DFT results

ordered ZnSe0.2Te0.8(11-20) (R3m), 6.4 Å thick film
functional: r2SCAN+D3(BJ)
VBM depth below vacuum: 5.5 eV

paraguanajuatite (Bi2Se3), nanosheet, layer count 2
functional: HSE06
VBM depth below vacuum: 5.9 eV

ordered Cd0.5Zn0.5Br2 (C2/m), nanosheet, 1 monolayer
functional: HSE06@PBE
VBM depth below vacuum: 7.9 eV

2H-GaP(11-20), 5.8 Å thick film
functional: PBE
VBM depth below vacuum: 5.7 eV
observed: GaP (F-43m): ionisation energy 5.83 eV (photothreshold)

Pt3Mg2O8(0001) (R-3m), 14.5 Å thick film
functional: PBE
VBM depth below vacuum: 6.6 eV

wolframite-type NbScO4(001) (P2/c), 5.1 Å thick film
functional: PBEsol
VBM depth below vacuum: 6.9 eV

GeCSi6(010) (Cm), 3.7 Å thick film
functional: PBE
VBM depth below vacuum: 5.0 eV

BiSbSe2Te, point defect Bi_Sb⁰ in a sheet, 20 atoms per supercell
functional: LDA
VBM depth below vacuum: 5.8 eV

rock-salt ScN(110), 6.4 Å thick film
functional: LDA
VBM depth below vacuum: 3.9 eV

WSSe (R3m), nanosheet, 1 monolayer
functional: r2SCAN
remark: doubtful
VBM depth below vacuum: 5.2 eV

ordered Mg0.5Zn0.5Cl2, point defect Cu_Zn in a sheet, 25% Cu doping
functional: HSE06+D3(BJ)
VBM depth below vacuum: 8.7 eV

HfO2, (010) thin film, approximately 8 Å thick, with Zr on the outermost Hf sites
functional: PBEsol
VBM depth below vacuum: 3.6 eV

CdTl2GeTe4(100) (I-42m), 8.3 Å thick film
functional: PW91
VBM depth below vacuum: 5.2 eV

SnCs2I6(111) (Fm-3m), 7.0 Å thick film
functional: revPBE+D3(BJ)
VBM depth below vacuum: 5.4 eV
observed: SnCs2I6 (Fm-3m): ionisation energy 5.94 eV (powder, 300 K, UPS)

LiNbO3, (10-11) film, about 9 Å thick, with Se for the outermost O
functional: r2SCAN
VBM depth below vacuum: 6.9 eV

SnS2 (I-42d), (110) surface, 13.0 Å film
functional: HSE06@PBE
VBM depth below vacuum: 7.4 eV
observed: SnS2 (P-3m1): ionisation energy 6.54 eV